Calculated properties

- MnB4 (Pnnm), +3% biaxial strain in the (100) plane: PBEsol density of states within about 0.2 eV of the Fermi energy 0.168 states/eV per atom, spin polarization around the Fermi energy -23.12 %, highest spin magnetic moment among all atomic sites 0.608 μB, average in-plane stress (tensile positive) 20.82 GPa
- Na2MgZnF6 (R3): PBEsol V/N 12 A^3/atom
- Li2CN2 (I4/mmm): r²SCAN average electron effective mass 0.73 m0
- Au₂CuPbTe₄ (I4̄2m): PBEsol heat of formation 0.0 eV atom⁻¹
- Co₃Ni (R3̄m), biaxial ε∥ = -1.5%, (0001) plane: LDA magnetic moment per atom 1.3 μB/atom
- RbRaF₆ (P3̄): r²SCAN (remark: doubtful: the cells may differ in a second way, such as a distortion that only some of them made, so their differences needn't come from the stated change) density of states within about 0.4 eV of the Fermi energy 1.067 states/eV per atom
- Zr4N5 (C2/m): MACE-MPA-0 (machine-learned potential) incompressibility 195 GPa
- PbGe₂SSe₂ (Imm2): r²SCAN V/N 25 A^3/atom
- LaAlGe (P6̄m2): PET-OMAD-S (machine-learned potential) V/N 23 A^3/atom [expt.: LaAlGe (I41md): volume 23.23 Å³/atom (diffraction)]
- Ni₆CuAgIn₄ (I4/mmm): PET-OMat-S (machine-learned potential) elastic constant C44 57.43 GPa, Poisson's ratio (Hill) 0.413, speed of sound (longitudinal, polycrystalline) 4.106 km/s, shear sound speed (polycrystalline) 1.579 km/s, Debye temperature from elastic constants 218.0 K
- cubic PbHfO3 (Pm-3m): PBEsol (remark: doubtful) directional harmonic mean hole mass ⟨1/mh*⟩⁻¹ 0.461 m0
- CoGaAl (P42/mmc), +1% uniaxial strain along [001]: MACE-MPA-0 (machine-learned potential) elastic strain energy 1.192 meV per atom, σ (uniaxial, tension positive) 2.561 GPa